When ScInO3 [R3c] is calculated with DFT-PBEsol, the elastic tensor component C33 is 228.9 GPa, the elastic tensor component C44 is 71.19 GPa, the Poisson's ratio νH in the Hill approximation is 0.323, the longitudinal sound speed in the polycrystalline material is 6.899 km s⁻¹, the vt (polycrystal) is 3.528 km s⁻¹ and the Debye temperature from elastic constants is 511.2 K.
When ScVAs2Cl2 [Pm, monoclinic] is calculated with PBE+D3(BJ), the avg. NN distance at the Sc site (6 neighbors) is 2.603 Å.
When wurtzite InP (uniaxially strained by +3% along [0001]) is calculated with DFT (r2SCAN), the min. optical phonon freq. at Γ (imag. as negative) is 56.64 1/cm.
When MoSSe [P-6m2, hexagonal] (uniaxially strained by -1% along [0001]) is calculated with GFN1-xTB (tight binding) (remark: doubtful: it relaxed to a cell whose proportions differ from the given one's by over 8%), the atomic volume is 19 Å3/atom.
When MgHg2S2Se [P3m1, trigonal] is calculated with DFT-PBE, the calculated E_gap is 0.0 eV.
We ran DFT-PBE on In3Ga2AlN6 [P3m1, trigonal] (+3% [11-20] uniaxial strain, lateral dimensions fixed) and found that its calculated lowest direct bandgap is 0.233 eV.
We ran DFT-PBE on ordered SnZr0.5Ti0.5O3 [Pmm2, orthorhombic] (uniaxially strained by +1% along [001]) and found that its electron band mass is 0.34 mₑ.
When a two-dimensional structure of Bi2Se2Te is calculated with revPBE, the calculated lowest direct bandgap is 1.438 eV.
When Na2TaVO6 [P4/mmm] is calculated with PBE+U, the cell parameter a is 3.903 Å and the cell parameter along the c axis is 7.736 Å.
We ran GFN1-xTB (tight binding) on 2H-WSe2 (uniaxially strained by +1% along [11-20]) and found that its atomic volume is 19 Å3/atom. Experimentally, unstrained WSe2 (P63/mmc) has a volume of 20.26 Å³/atom (diffraction).
We ran TPSS on AlVGe2 [R3m, rhombohedral] (P = 5 GPa) and found that its Fermi-surface average of vF is 2.377 10⁵ m/s.
We ran DFT-PBE on Nd2SbO2 [I4/mmm] (+2% biaxial strain in the (110) plane) (remark: doubtful) and found that its density of states N(E) averaged over approximately EF ± 0.2 eV is 1.879 states/eV per atom.